Compound  Symmetry  System  expt.  Functional  Result
Hg₂Cd₂S₃Te  P3m1  -  -  Stillinger-Weber (force field)  shear modulus (VRH average) 25.38 GPa; Hill Young's modulus EH 66.54 GPa; elastic modulus C11 93.08 GPa; elastic modulus C12 43.02 GPa; elastic modulus C13 39.11 GPa; elastic modulus C33 99.53 GPa
ordered Sn₀.₁₂₅Si₀.₈₇₅  P4̄3m  -  -  MACE-MPA-0 (machine-learned potential)  shear modulus (VRH average) 39.58 GPa; Hill Young's modulus EH 102.2 GPa; elastic modulus C11 121.8 GPa; elastic modulus C12 61.02 GPa; elastic modulus C44 47.27 GPa
In2GaAlSe6  P-6m2  -  -  SevenNet-0 (machine-learned potential)  shear modulus (VRH average) 6.03 GPa; Hill Young's modulus EH 17.44 GPa; elastic modulus C11 63.13 GPa; elastic modulus C12 62.53 GPa; elastic modulus C13 39.85 GPa; elastic modulus C33 77.37 GPa
yttrium scandate  R3̄  -  -  GGA-PBEsol  shear modulus (VRH average) 70.15 GPa; Hill Young's modulus EH 184.1 GPa; elastic modulus C11 287.1 GPa; elastic modulus C12 145.9 GPa; elastic modulus C13 104.5 GPa
BAlP₂  P4̄m2  -  -  GGA-PBEsol  shear modulus (VRH average) 74.47 GPa; Hill Young's modulus EH 183.9 GPa; elastic modulus C11 223.8 GPa; elastic modulus C12 32.45 GPa; elastic modulus C13 74.32 GPa
Sb₂Te₂S  R3m  -  -  rev-vdW-DF2  shear modulus (VRH average) 25.77 GPa; Hill Young's modulus EH 64.59 GPa; elastic modulus C11 83.27 GPa; elastic modulus C12 25.76 GPa; elastic modulus C13 30.54 GPa
1T-hafnium disulfide  P3̄m1  -  -  PBE+D3(BJ)  shear modulus (VRH average) 29.02 GPa; Hill Young's modulus EH 70.20 GPa; elastic modulus C11 147.1 GPa; elastic modulus C12 27.28 GPa; elastic modulus C13 8.43 GPa
TiPdNi2Ge4  Pm  -  -  MACE-MPA-0 (machine-learned potential)  shear modulus (VRH average) 32.45 GPa; Hill Young's modulus EH 88.85 GPa; VRH Poisson's ratio 0.369; longitudinal sound speed in the polycrystalline material 4.526 km s⁻¹; transverse wave speed cT in a polycrystalline solid 2.064 km s⁻¹; Debye temperature ΘD from the average sound velocity 278.9 K
ordered GeSe₀.₅Te₀.₅  P4/mmm  at 1.5 GPa  -  DFT-LDA  shear modulus (VRH average) 49.55 GPa; Hill Young's modulus EH 119.7 GPa; elastic modulus C11 132.1 GPa; elastic modulus C12 69.06 GPa; elastic modulus C13 3.56 GPa; elastic modulus C33 198.9 GPa
CrRuN₂  P3m1  -  -  PET-OMat-S (machine-learned potential)  shear modulus (VRH average) 33.43 GPa; Hill Young's modulus EH 95.20 GPa; elastic modulus C11 231.2 GPa; elastic modulus C12 183.0 GPa; elastic modulus C13 179.5 GPa; elastic modulus C33 378.2 GPa
2H-molybdenum ditelluride  -  -  -  DFT-LDA  shear modulus (VRH average) 36.17 GPa; Hill Young's modulus EH 86.39 GPa; elastic modulus C11 136.2 GPa; elastic modulus C12 32.10 GPa; elastic modulus C13 17.12 GPa
NiCuSeTe  R3m  -  -  PET-OMat-S (machine-learned potential)  shear modulus (VRH average) 28.83 GPa; Hill Young's modulus EH 77.71 GPa; elastic modulus C11 123.6 GPa; elastic modulus C12 63.29 GPa; elastic modulus C13 70.49 GPa; elastic modulus C33 110.2 GPa
Mo₂WTa  P2/m  -  -  PET-OMAD-S (machine-learned potential)  shear modulus (VRH average) 89.03 GPa; Hill Young's modulus EH 238.7 GPa; VRH Poisson's ratio 0.341; longitudinal sound speed in the polycrystalline material 5.038 km s⁻¹; transverse wave speed cT in a polycrystalline solid 2.477 km s⁻¹; Debye temperature ΘD from the average sound velocity 329.1 K
Ru₂CaBaO₆  P4/mmm  -  -  SevenNet-l3i5 (machine-learned potential)  shear modulus (VRH average) 53.08 GPa; Hill Young's modulus EH 143.0 GPa; elastic modulus C11 251.9 GPa; elastic modulus C12 132.2 GPa; elastic modulus C13 119.2 GPa; elastic modulus C33 182.3 GPa
HfPtGe  F-43m  on the lattice of TiPtGe  -  GGA-PBE  shear modulus (VRH average) 72.17 GPa; Hill Young's modulus EH 195.6 GPa; elastic modulus C11 294.0 GPa; elastic modulus C12 190.9 GPa; elastic modulus C44 90.42 GPa
antifluorite magnesium silicide  -  -  shear modulus = 47.6 GPa (single crystal, isotropic average of measured single-crystal elastic constants), Young's modulus = 120 GPa (antifluorite), C11 = 121 GPa, C12 = 22 GPa (300 K), C44 = 46.4 GPa (sound velocities)  GGA-PBE  shear modulus (VRH average) 45.70 GPa; Hill Young's modulus EH 107.2 GPa; elastic modulus C11 116.7 GPa; elastic modulus C12 23.59 GPa; elastic modulus C44 45.12 GPa